FeH3C4PO4 (Cc): calculated and measured properties

### Volume
| source | value | notes |
|---|---|---|
| r2SCAN+D3(BJ) | 13.23 Å³/atom | calculated |
| HSE06+D3 | 13.93 Å³/atom | calculated |
| r2SCAN+rVV10 | 13.07 Å³/atom | calculated |
| SevenNet-l3i5+D3(BJ) (machine-learned potential) | 13.14 Å³/atom | calculated |
| rVV10 | 13.39 Å³/atom | calculated |
| measured | 14.06 Å³/atom | 123 K, diffraction |